Computed values

PdAg2P2O7 (C2/c, monoclinic), +2% biaxial strain in the (010) plane / LDA / calculated electronic band gap: 1.01 eV
HgSiNP (P3m1), -0.75% uniaxial strain along [11-20] / PET-OMat-S (machine-learned potential) (remark: without LO-TO splitting) / highest optical phonon frequency at Γ: 924 cm⁻¹
Mo2ZrHfN4 (Cm, monoclinic) / PET-OMat-S (machine-learned potential) / G_VRH: 149.8 GPa / VRH-averaged elastic modulus E: 381.4 GPa / highest Gamma-point phonon wavenumber of the calculated cell: 640.4 cm⁻¹ / configurational energy relative to the ordered Pmm2 structure containing 46% unlike pairs: -143.7 meV/atom
eta2-AlCu (C2/m), +1.6% biaxial strain in the (100) plane / PBE / DOS near E_F (about ±0.2 eV): 0.220 states/eV per atom / E_strain: 5.022 meV/atom / avg. in-plane stress (+ = tension): 3.243 GPa
GaScN2 (P4/mmm, tetragonal) / MACE-MPA-0 (machine-learned potential) / atomic volume: 10.8 Å³ per atom
Si2CGe (R3m) / GFN1-xTB (tight binding) / DOS near E_F (about ±0.2 eV): 0.121 states/eV per atom
Mn2Sr2O5 (P4/mmm, tetragonal), started as P4/mmm / LDA (remark: not the ground state; doubtful: it includes the strain energy of another functional's geometry) / ΔH_f: -2.72 eV atom⁻¹
CoMgO2 (P3m1, trigonal) / rigid-ion Morse (force field) (remark: not the ground state; without LO-TO splitting) / highest optical phonon frequency at Γ: 609 cm⁻¹
PbCsI2Br (Pmmm, orthorhombic), started as P21/m / r2SCAN (remark: doubtful: it includes the strain energy of another functional's geometry) / energy relative to the Pmmm phase: -0.01 meV/atom
hexagonal zinc sulfide / PBE+D3(BJ) / G_VRH: 32.28 GPa / VRH-averaged elastic modulus E: 84.84 GPa / second-order elastic constant C11: 121.3 GPa / second-order elastic constant C12: 58.67 GPa / second-order elastic constant C13: 44.49 GPa; vs lab value: shear modulus = 33.3 GPa (single crystal), Young's modulus = 87.3 GPa (single crystal), C11 = 131.2 GPa, C12 = 59 GPa (single crystal, ultrasonic), C13 = 45 GPa (single crystal, ultrasonic)
ZrHf2Y (Pmm2, orthorhombic), +2.4% uniaxial strain along [001] / PBEsol / DOS near E_F (about ±0.2 eV): 0.857 states/eV per atom / Fermi velocity averaged over the Fermi surface: 2.795 10⁵ m/s / E_strain: 5.060 meV/atom / σ (uniaxial, tension positive): 2.723 GPa
InCdScO4 (R3m, rhombohedral) / PBE / electron band mass: 0.26 m_e
Cd3ZnS4 (Cm, monoclinic), +1% uniaxial strain along [001] / PET-OMat-S (machine-learned potential) / E_strain: 0.424 meV/atom / σ (uniaxial, tension positive): 0.558 GPa
Al3As2Sb (Imm2) / HSE06@PBE / calculated E_g^dir: 1.674 eV
TiHf4Se10, 2D sheet, +1% biaxial strain in its plane / r2SCAN / ⟨d_NN⟩: 2.642 Å / geometric thickness (center to center of the outermost atoms): 3.117 Å / shortest Hf–neighbor distance in the first coordination shell: 2.649 Å / d_max from Hf to its first coordination shell: 2.688 Å
monoclinic tungsten diphosphide, -0.5% biaxial strain in the (010) plane / PBE / DOS near E_F (about ±0.2 eV): 0.266 states/eV per atom
Pt2Mo-type Ni2V (Immm, orthorhombic), +1% uniaxial strain along [100] / r2SCAN (remark: without LO-TO splitting) / highest optical phonon frequency at Γ: 276 cm⁻¹
CuAu-ordered GaAlN2 (P-4m2), +1.5% uniaxial strain along [001] / PBE / min. optical phonon freq. at Γ (imag. as negative): 246.4 cm⁻¹ / mean electronic dielectric constant ε_∞: 5.244 / polarization-averaged long-wavelength refractive index: 2.290 / refractive index difference n_e − n_o: -0.002; vs lab value: Al0.5Ga0.5N (alloy, P63mc): electronic permittivity = 4.4 (film, in the basal plane, infrared ellipsometry)
PbGe (F-43m, cubic), +1.6% uniaxial strain along [111] / PBEsol / calculated electronic band gap: 0.00 eV
AlB2-type tantalum diboride / PET-OMAD-S (machine-learned potential) / atomic volume: 9.0 Å³ per atom; vs lab value: volume = 8.93 Å³/atom (diffraction)
MoW (R3, rhombohedral) / PET-OMat-S (machine-learned potential) / atomic volume: 16.2 Å³ per atom
zincblende gallium phosphide (F-43m, cubic), +1% biaxial strain in the (110) plane / PBEsol / atomic volume: 20.4 Å³ per atom; vs lab value: unstrained GaP (F-43m): volume = 20.24 Å³/atom (diffraction)
1T-hafnium diselenide, +3% biaxial strain in the (0001) plane / CHGNet 0.3.0+D3(BJ) (machine-learned potential) / atomic volume: 24.8 Å³ per atom
Mo3RuCN3 (P3m1) / SevenNet-l3i5 (machine-learned potential) / min. optical phonon freq. at Γ (imag. as negative): -83.17 cm⁻¹
Zn3CdS2Te2 (Cmm2, orthorhombic), +2% biaxial strain in the (010) plane / PBEsol / atomic volume: 25.4 Å³ per atom
RbCdF3 (Pm-3m), -2.25% biaxial strain in the (110) plane, other dimensions held / RPBE / E_strain: 7.988 meV/atom / avg. in-plane stress (+ = tension): -2.672 GPa
Fe (iron) (I4/mmm, tetragonal), -2.4% biaxial strain in the (110) plane / PET-OMat-S (machine-learned potential) (remark: doubtful) / E_strain: 9.271 meV/atom / avg. in-plane stress (+ = tension): -7.416 GPa
Hg4S2SeTe (P1), Cm order with 46% unlike pairs / PBE / atomic volume: 30.8 Å³ per atom
HfZr2Nb2N5 (R3m), at 8 GPa / PET-OMAD-S (machine-learned potential) / atomic volume: 10.8 Å³ per atom
VHfCu2O4 (P4/mmm, tetragonal), on the lattice of Li2HfVO4 / LDA / net magnetization: 0.27 Bohr magnetons per atom
PdVGe (P4/nmm, tetragonal) / r2SCAN / DOS near E_F (about ±0.2 eV): 0.905 states/eV per atom
Hf2CaBaO6 (P4/mmm, tetragonal) / SevenNet-l3i5 (machine-learned potential) / ΔH_f: -3.31 eV atom⁻¹